DFT results

Within DFT-r2SCAN, the neutral phosphorus vacancy (site 3 of 4) in Al5P4Sb (space group Cm, #8) (periodic cell with 50 atoms) is found to have a calculated largest spacing between adjacent energy levels near the Fermi level of 0.460 eV and a calculated highest occupied to lowest unoccupied eigenvalue gap of 0.460 eV.
Au substituting for Ta (site 1 of 2) in TaSe3 (space group P21/m) (1 in 12) was studied in PET-OMat-S (machine-learned potential) (remark: doubtful: it includes the strain energy of another functional's geometry), where its substitution energy equals 4.14 eV.
Within PBEsol+U, VZnAgO4(1 0 0) surface (space group I-4, #82) (5.1 Å thick layer) is found to have an electron affinity (EA) of 4.21 eV.
Cu substituting for Co in Fe2Co (space group P-6m2) (1 in 18) was studied in PET-OMat-S (machine-learned potential) (remark: doubtful: it relaxed to a cell whose proportions differ from the given one's by over 8%), where its substitution energy equals 0.49 eV.
Within DFT-PBEsol, antimony at the bismuth position in cubic BiAgCs2Br6 (1 out of 4) is found to have a substitution energy of 0.42 eV.
Within DFT-PBEsol, tellurium at the chlorine position (site 1 of 2) in YNa2KCl6 (space group R3, #146) (1 out of 18) is found to have a calculated largest spacing between adjacent energy levels near the Fermi level of 3.004 eV and a calculated highest occupied to lowest unoccupied eigenvalue gap of 0.269 eV.
Within DFT-r2SCAN, Ta substituting for Sc (6-fold site) in ScO (space group R-3m) (7.14% Ta) is found to have a unit cell dimension a of 3.312 angstrom, a unit-cell edge length c of 17.99 angstrom, a ⟨d⟩ from the doped site to its 6 NNs of 2.091 angstrom and a volume change per atom of 0.151 %.
The (100) surface of Zr4CoPt (space group I422) (6.5 Å film) was studied in DFT-HSE06, where its work function Φ equals 2.92 eV.
Within HISS, IrScO4(0 0 1) surface (space group P2_1/c, #14) (10.5 Å thick layer) (remark: doubtful: it includes the strain energy of another functional's geometry) is found to have a specific surface energy of 1.33 J/m².
Within DFT-PBEsol, the (010) surface of AuCuF6 (space group P21/c) (5.5 Å film) is found to have a VBM depth below vacuum of 8.61 eV.
Bromine at the sulfur position (site 1 of 5) in Pt2Sn3S10 (space group C2/m, #12) (1 out of 30) was studied in HSE06+D3(BJ), where its calculated largest spacing between adjacent energy levels near the Fermi level equals 1.876 eV and its calculated highest occupied to lowest unoccupied eigenvalue gap equals 0.000 eV.
A neutral Hg vacancy in CdHg2S3 (space group I-4m2) (30-atom cell, from the pure elements) was studied in mBEEF (remark: doubtful: it includes the strain energy of another functional's geometry), where its ΔEf equals 2.77 eV.
Hg2Ba4As3P (space group Cm, #8) was studied in DFT-HSE06, where its E_mix (ref. Ba2HgAs2 and Ba2HgP2, both Cmc21) equals -2.345 meV/atom.
BaBi3 (space group C2/m) was studied in DFT-HSE06, where its density of states N(E) averaged over approximately EF ± 0.4 eV equals 0.220 states/eV per atom.
As measured, HgRbSbSe3 (P21/c) has an optical gap of 1.7 eV (roughly, at an unstated temperature, by diffuse reflectance). Within MVS, HgRbSbSe3 (space group P2_1/c, #14) is found to have a calculated largest spacing between adjacent energy levels near the Fermi level of 2.010 eV and a calculated highest occupied to lowest unoccupied eigenvalue gap of 2.010 eV.
The (11-20) surface of Pd3Au2In2Sn (space group R3m) (11.1 Å film) was studied in DFT-PBEsol, where its work function Φ equals 4.53 eV.